HSE06+D3(BJ) run on InBi4Se7 (indium bismuth selenide) [P-3m1], +2% biaxial strain parallel to (0001) finished: theoretical band gap = 0.00 eV
WC run on molybdenum disulphide [Pa-3], under 2 GPa (remark: doubtful: it includes the strain energy of another functional's geometry) finished: enthalpy relative to the octahedral (1T) structure = 315.9 meV/atom
PET-OMat-S (machine-learned potential) run on Ta-Rh-Co compound TaRh2Co [Ama2] finished: formation energy = -0.44 eV/atom
r2SCAN+rVV10 run on MnGa2BiO8 (manganese gallium bismuth oxide) [Cmmm] finished: density of states within about 0.4 eV of the Fermi level = 0.204 states/eV per atom, spin polarisation near the Fermi level = 88.50 %, largest spin moment on one atom = 2.648 μB
PET-MAD-S 1.6 (machine-learned potential) run on BiInO3 [Pna21], +0.75% biaxial strain in the (100) plane finished: volume = 14.2 Å³/atom [observed: unstrained BiInO3 (Pna21): volume 13.99 Å³/atom (diffraction)]
rVV10 run on C6H14N4O4Te2 [P-1] finished: theoretical band gap = 1.42 eV
r2SCAN meta-GGA run on HfZrSi2 (hafnium zirconium silicide) [P4/mmm], uniaxial ε_[100] = +3%, ε_⊥ = 0 (remark: without LO-TO splitting) finished: highest zone-center phonon = 356 cm-1
GGA-PBEsol run on Ru7Ir3 [P-6m2] finished: density = 15.74 g/cm³, mean distance to the nearest neighbour = 2.626 Å, lattice constant a = 2.701 Å, lattice constant c = 21.44 Å, mean distance from the Ir site to its 12 nearest neighbours = 2.692 Å
HSE06 hybrid DFT run on SrCaY4O8 [Amm2] finished: theoretical smallest direct gap = 4.783 eV
HSE06 hybrid DFT run on V-Au compound VAu2 [Cmcm], under uniaxial strain of -1.5% in the [100] direction (remark: doubtful) finished: volume = 17.0 Å³/atom [observed: unstrained VAu2 (Cmcm): volume 15.93 Å³/atom (diffraction)]
DFT-LDA run on Cu2HgSnTe4 (copper mercury tin telluride) [I-42m] (remark: doubtful: it includes the strain energy of another functional's geometry) finished: formation energy = -0.11 eV/atom
GGA-PBEsol run on NaAuSe [Cmme] finished: bulk modulus = 24 GPa
MACE-MPA-0 (machine-learned potential) run on hexagonal Mn3Ge [P63/mmc], under uniaxial strain of +1.5% in the [0001] direction finished: energy relative to the unstrained cell = 1.801 meV/atom, uniaxial stress, positive in tension = 3.203 GPa
HSE06 hybrid DFT run on Fe-Co-Ni compound Fe4CoNi2 [Fmm2], +3% biaxial strain parallel to (001) finished: magnetic moment = 2.16 μB/atom
AM05 run on V-Pd-Pt compound V2Pd3Pt3 [Pmmm] (remark: doubtful: it includes the strain energy of another functional's geometry) finished: formation energy = -0.37 eV/atom
PET-MAD-S 1.6+D3(BJ) (machine-learned potential) run on Li5HF4 [R-3m], +4.5% biaxial strain parallel to (0001) finished: energy relative to the unstrained cell = 14.94 meV/atom, mean in-plane stress, positive in tension = 6.302 GPa
r2SCAN meta-GGA run on Nb-Ru-Fe-In compound NbRuFeIn [F-43m], +3% biaxial strain parallel to (001), zero out-of-plane strain finished: energy relative to the unstrained cell = 39.17 meV/atom, mean in-plane stress, positive in tension = 12.89 GPa
GGA-PBEsol run on Sn6Ge5Si [P3m1] finished: formation energy = 0.11 eV/atom
HSE06+D3(BJ) run on Zr2GeSbTe2 [P-4m2] (remark: doubtful: it includes the strain energy of another functional's geometry) finished: formation energy = -0.96 eV/atom
r2SCAN meta-GGA run on Nb-V compound NbV5 [Cmmm] finished: density of states within about 0.2 eV of the Fermi level = 1.612 states/eV per atom, shear modulus (Hill average) = 27.54 GPa, Young's modulus (Hill average) = 78.72 GPa, Poisson's ratio (Hill average) = 0.429, longitudinal speed of sound in a polycrystal = 5.701 km/s, transverse speed of sound in a polycrystal = 2.010 km/s
HSE06 hybrid DFT run on MgCdHg2Se4 [P3m1], P3m1 order with 20% unlike pairs finished: volume = 28.6 Å³/atom
r2SCAN meta-GGA run on Al2CoIr2MnZr2 [P-4m2] finished: magnetic moment = 0.74 μB/atom
AM05 run on K2AgCuTe2 (potassium silver copper telluride) [P-6m2] finished: lowest optical phonon at the zone centre (negative if imaginary) = 38.15 cm⁻¹
r2SCAN+D3(BJ) run on C7H4F2Se [P21/m] (remark: without LO-TO splitting) finished: highest zone-center phonon = 3190 cm-1